Computed values

compound & space group & case & functional & remark & highest-frequency Γ mode without LO–TO splitting [1/cm] & lab value \\
\hline
rutile GeO2 & No. 136 & -2.4% uniaxial strain parallel to [001] & PBEsol & without LO-TO splitting & 823 & unstrained GeO2 (rutile, P42/mnm): highest zone-centre phonon = 870 cm⁻¹ (single crystal, nonpolarized backscattering Raman) \\